Q: What does DFT (PBEsol) give for RhAl in R3̄m?
A: The C44 is 104.9 GPa, the maximum zone-centre vibrational frequency of the computational cell is 322.8 cm^-1, the Voigt-Reuss-Hill Poisson ratio ν_VRH is 0.279, the polycrystalline longitudinal elastic wave velocity vl is 6.627 km/s, the polycrystalline transverse sound velocity is 3.667 km/s and the Debye temperature from elastic wave velocities is 515.6 K.

Q: What does PET-OMAD-S (machine-learned potential) give for B₂AlAs₃ in I4̄m2?
A: The C44 is 75.72 GPa, the Voigt-Reuss-Hill Poisson ratio ν_VRH is 0.253, the calculated Vickers hardness (empirical relation) is 9.372 GPa, the polycrystalline longitudinal elastic wave velocity vl is 6.380 km/s, the polycrystalline transverse sound velocity is 3.670 km/s and the Debye temperature from elastic wave velocities is 477.4 K.

Q: What does PET-OMat-S (machine-learned potential) give for PdCuSn₂ in P3̄m1?
A: The C44 is 43.69 GPa, the Voigt-Reuss-Hill Poisson ratio ν_VRH is 0.387, the polycrystalline longitudinal elastic wave velocity vl is 3.697 km/s, the polycrystalline transverse sound velocity is 1.585 km/s and the Debye temperature from elastic wave velocities is 196.3 K.

Task: estimate the DFT (PBEsol) result for Al4AsBi3 in P-4m2.
Answer: C44 31.14 GPa, Voigt-Reuss-Hill Poisson ratio ν_VRH 0.283, polycrystalline longitudinal elastic wave velocity vl 3.761 km/s, polycrystalline transverse sound velocity 2.070 km/s and Debye temperature from elastic wave velocities 222.3 K

Q: What does PET-OMat-S (machine-learned potential) give for ordered Sc₀.₅In₀.₅N in R3m?
A: The C44 is 36.97 GPa, the Voigt-Reuss-Hill Poisson ratio ν_VRH is 0.334, the polycrystalline longitudinal elastic wave velocity vl is 6.131 km/s, the polycrystalline transverse sound velocity is 3.064 km/s and the Debye temperature from elastic wave velocities is 411.7 K.

Q: What does PET-OMAD-S (machine-learned potential) give for BaMg₂Sb₂ in P3̄m1?
A: The C44 is 27.62 GPa, the Voigt-Reuss-Hill Poisson ratio ν_VRH is 0.238, the polycrystalline longitudinal elastic wave velocity vl is 3.892 km/s, the polycrystalline transverse sound velocity is 2.281 km/s and the Debye temperature from elastic wave velocities is 238.2 K.

Q: What does DFT (PBEsol) give for PbGe in F-43m?
A: The C44 is 22.02 GPa, the Voigt-Reuss-Hill Poisson ratio ν_VRH is 0.314, the polycrystalline longitudinal elastic wave velocity vl is 2.981 km/s, the polycrystalline transverse sound velocity is 1.552 km/s and the Debye temperature from elastic wave velocities is 163.7 K.

Task: estimate the PET-OMAD-S (machine-learned potential) result for Ga₂BP₃ in P3m1.
Answer: C44 53.05 GPa, Voigt-Reuss-Hill Poisson ratio ν_VRH 0.254, calculated Vickers hardness (empirical relation) 8.681 GPa, polycrystalline longitudinal elastic wave velocity vl 6.647 km/s, polycrystalline transverse sound velocity 3.819 km/s and Debye temperature from elastic wave velocities 490.4 K

Task: estimate the DFT-LDA result for rock-salt CaSe in Fm-3m.
Answer: C44 28.65 GPa, Voigt-Reuss-Hill Poisson ratio ν_VRH 0.230, polycrystalline longitudinal elastic wave velocity vl 5.152 km/s, polycrystalline transverse sound velocity 3.050 km/s and Debye temperature from elastic wave velocities 347.4 K

Task: estimate the DFT (PBEsol) result for Li2AgIn in F-43m.
Answer: C44 42.34 GPa and Voigt-Reuss-Hill Poisson ratio ν_VRH 0.318

Task: estimate the DFT (PBEsol) result for bcc K (at 4 GPa).
Answer: C44 5.68 GPa and Voigt-Reuss-Hill Poisson ratio ν_VRH 0.414
Experimentally, K (Im-3m) at ambient pressure has a C44 of 1.88 GPa (single crystal). Experimentally, K (bcc, Im-3m) at ambient pressure has a Poisson's ratio of 0.35 (298 K, annealed).

Q: What does DFT (PBEsol) give for TiVSi₂ in P4/mmm?
A: The C44 is 2.51 GPa, the unscreened plasma energy averaged over polarisation directions is 3.515 eV, the free-carrier plasma energy in the ab plane is 3.385 eV, the Drude plasma energy ħω_p along the c axis is 3.762 eV, the product of resistivity and electron mean free path, averaged over directions is 12.24 10⁻¹⁶ Ω m² and the ρλ figure of merit for basal-plane transport is 12.91 10⁻¹⁶ Ω m².

Q: What does PET-OMAD-S (machine-learned potential) give for KSnSb in P63mc?
A: The C44 is 13.84 GPa, the Voigt-Reuss-Hill Poisson ratio ν_VRH is 0.259, the polycrystalline longitudinal elastic wave velocity vl is 2.990 km/s, the polycrystalline transverse sound velocity is 1.705 km/s and the Debye temperature from elastic wave velocities is 171.5 K.

Task: estimate the DFT (PBEsol) result for Li₂CuSn in F4̄3m.
Answer: C44 59.13 GPa, Voigt-Reuss-Hill Poisson ratio ν_VRH 0.241, polycrystalline longitudinal elastic wave velocity vl 4.457 km/s, polycrystalline transverse sound velocity 2.602 km/s and Debye temperature from elastic wave velocities 348.3 K

Q: What does PET-OMAD-S (machine-learned potential) give for BaMg2P2 in P-3m1?
A: The C44 is 44.48 GPa, the Voigt-Reuss-Hill Poisson ratio ν_VRH is 0.218, the polycrystalline longitudinal elastic wave velocity vl is 5.544 km/s, the polycrystalline transverse sound velocity is 3.328 km/s and the Debye temperature from elastic wave velocities is 377.1 K.

Task: estimate the PET-MAD-S 1.6 (machine-learned potential) result for NbMo2 in P-3m1.
Answer: C44 83.71 GPa, Voigt-Reuss-Hill Poisson ratio ν_VRH 0.300, polycrystalline longitudinal elastic wave velocity vl 5.257 km/s, polycrystalline transverse sound velocity 2.809 km/s and Debye temperature from elastic wave velocities 367.2 K